DFT results

Calculations on the (001) surface of InNbO4 (space group P2/c) (10.3 Å film) with LAK yield a calculated minimum vertical band gap of 3.232 eV.
Calculations on a (112̄0) slab of KMgAs (space group No. 186) (4.5 Å thin film) with HSE06@PBE yield a calculated minimum vertical band gap of 1.596 eV.
Calculations on a 2D sheet of BiSbSeTe₂ (space group No. 160) (1L nanosheet) with HSE06@PBE yield a calculated minimum vertical band gap of 1.436 eV.
With HSE06, we obtain for the (110) surface of Mg2Si (space group Fm-3m) (9.0 Å film) a calculated minimum vertical band gap of 1.078 eV. In experiments on bulk Mg2Si (Fm-3m), the smallest direct gap is 2.17 eV.
With HSE06@PBE, we obtain for a (001) film of HfO2 (about 10 Å thick, with Se for the outermost O) a calculated minimum vertical band gap of 3.405 eV.
Calculations on InTe (indium monotelluride) (space group No. 160) with PBE+D3 (remark: doubtful: the gap is so narrow that the bands may be crossed or inverted) yield a calculated minimum vertical band gap of 0.119 eV. In experiments on InTe (I4/mcm), the band gap is 0.22 eV (polycrystal, optical absorption).
With HSE06@PBE, we obtain for a (1 0 0) slab of TeSe (space group No. 5) (22.3 Å thin film) a calculated minimum vertical band gap of 0.856 eV. In the lab, bulk Se0.5Te0.5 (alloy, P3121) shows an optical gap of 0.75 eV (approximate, nominal composition, optical absorption).
Calculations on ZnSiN₂ (zinc silicon nitride) (space group No. 156) with PBE+D3 yield a calculated minimum vertical band gap of 0.774 eV.
With r2SCAN, we obtain for a (112̄0) slab of HgZnSSe (space group No. 156) (8.1 Å thin film) a calculated minimum vertical band gap of 1.742 eV.
With PBE+D3(BJ), we obtain for a 2D sheet of W₄Se₇S (space group No. 160) (1L nanosheet) a calculated minimum vertical band gap of 1.629 eV.
With PBE0@PBE, we obtain for a (1 0 0) slab of MgZnO₂ (space group No. 31) (9.9 Å thin film) a calculated minimum vertical band gap of 4.577 eV. When MgZnO2 (alloy, P63mc) is measured, the band gap is 4.5 eV (film).
With PBE0@PBE, we obtain for the (111) surface of Cs2SnI6 (space group Fm-3m) (7.0 Å film) a calculated minimum vertical band gap of 2.200 eV.
With r²SCAN+D3(BJ), we obtain for a 2D sheet of BiSb₃Se₂Te₄ (space group No. 8) (2-layer) a calculated minimum vertical band gap of 0.587 eV.
Calculations on a (1 1 0) slab of orthorhombic tridymite (silica) (space group No. 20) (13.1 Å thin film) with HSE06@PBE yield a calculated minimum vertical band gap of 3.655 eV. Measurements on bulk SiO2 (P42/mnm) find an optical gap of 8.75 eV (single crystal, 290 K, optical absorption threshold).
Calculations on a (1 0 0) slab of α-cadmium sulphate (9.9 Å thin film) with HSE06@PBE yield a calculated minimum vertical band gap of 4.888 eV.
With r2SCAN, we obtain for a (100)-oriented slab of ZrTiO₄ (zirconium titanate) (approximately 10 Å thick, with S on the outermost O sites) a calculated minimum vertical band gap of 2.730 eV.
With LDA, we obtain for Ge2Si (space group Imma) a calculated minimum vertical band gap of 0.430 eV.
Calculations on a (0 1 0) slab of baddeleyite (zirconium dioxide) (7.8 Å thin film) with HSE06 (remark: doubtful: the cell's symmetry or starting geometry may have kept it from a lower structure) yield a calculated minimum vertical band gap of 3.123 eV. Measurements on bulk ZrO2 (monoclinic, P21/c) find a smallest direct gap of 5.3 eV (electron energy loss spectroscopy).
Calculations on a (101̄0) slab of hexagonal gallium phosphide (13.3 Å thin film) with GLLB-SC yield a calculated minimum vertical band gap of 2.367 eV. As measured, GaP (P63mc) has a band gap of 2.19 eV (nanostructure, film, 10 K, photoluminescence excitation).
With HSEsol, we obtain for a (0 1 0) slab of BaSrZn₂O₂S₂ (space group No. 38) (7.7 Å thin film) a calculated minimum vertical band gap of 3.183 eV.
Calculations on 2H-gallium(II) sulfide with PBEsol+D3(BJ) yield a calculated minimum vertical band gap of 1.559 eV. Experimentally, it has a smallest direct gap of 2.8 eV (298 K, approximate one-photon absorption edge).
With HSEsol, we obtain for a (0 1 0) slab of Sn₂Sb₂Se₅ (space group No. 8) (5.9 Å thin film) a calculated minimum vertical band gap of 1.802 eV.
Calculations on 1T-SnSe2 (space group P-3m1) with HSEsol yield a calculated minimum vertical band gap of 1.486 eV. As measured, SnSe2 (P-3m1) has a smallest direct gap of 1.62 eV (optical measurement).
With HSE03, we obtain for the (11-20) surface of CdZnS2 (space group P3m1) (3.9 Å film) a calculated minimum vertical band gap of 3.551 eV.
With LDA, we obtain for a (112̄0) slab of ScAlN₂ (space group No. 156) (10.0 Å thin film) a calculated minimum vertical band gap of 2.222 eV.
With non-SCC DFTB+LJ (tight binding), we obtain for the (110) surface of BN (space group F-43m) (19.1 Å film) a calculated minimum vertical band gap of 4.832 eV. When BN (hexagonal layered, P63/mmc) is measured, the smallest direct gap is 6.36 eV (film, 300 K, photocurrent excitation spectroscopy).
Calculations on the (11-20) surface of wurtzite CdS (space group P63mc) (8.3 Å film) with HSE06@PBE yield a calculated minimum vertical band gap of 2.802 eV. In the lab, bulk CdS (P63mc) shows a band gap of 2.58 eV (at 1.3 K).
With LDA, we obtain for a sheet of SnGeS2 (space group Pmc21) (2 layers) a calculated minimum vertical band gap of 1.283 eV.
With HSEsol, we obtain for θ-aluminum oxide (space group No. 12) a calculated minimum vertical band gap of 6.667 eV. In the lab, Al2O3 (sapphire, R-3c) shows a band gap of 8.86 eV (perpendicular orientation).
With PBE, we obtain for a (1 1 0) slab of AlAs (aluminum arsenide) (10.0 Å thin film) a calculated minimum vertical band gap of 1.309 eV. In the lab, bulk AlAs (zincblende, F-43m) shows a smallest direct gap of 3.03 eV (300 K, excitonic gap, photoluminescence).
With HSE06@PBE, we obtain for a (0 1 0) slab of InGaAlAs₃ (space group No. 44) (6.2 Å thin film) a calculated minimum vertical band gap of 1.382 eV.
Calculations on CdCl₂ (cadmium chloride) (space group No. 166) with PBE+D3(BJ) yield a calculated minimum vertical band gap of 3.671 eV. Experiment gives it a band gap of 6.4 eV (single crystal, near-normal-incidence reflectance).